Calculated properties

Crystal & Symmetry & Functional & Cell volume per atom [Å^3/atom] & measured \\
\hline
ZrSiO$_4$ (zirconium orthosilicate) & F$\bar{4}$3m & SevenNet-l3i5 (machine-learned potential) & 24.1 & ZrSiO4 (I41/amd): volume 10.97 Å³/atom (diffraction) \\